## H2InBr5 (space group No. 1)
r²SCAN+D3(BJ) results
minimum optical phonon frequency ω_min at the Γ point (imaginary modes negative): 23.59 cm⁻¹

## B1 titanium monocarbide, +0.75% [001] uniaxial strain
PBEsol results
atomic volume: 10 Å3/atom
observed: unstrained TiC (Fm-3m): volume 10.13 Å³/atom (diffraction)

## Sn3Ge2C (space group No. 119), +2% [001] uniaxial strain
LDA results
atomic volume: 24 Å3/atom

## Sr6Ir3ZnCd2 (space group Cm)
HSE06 results
atomic volume: 35 Å3/atom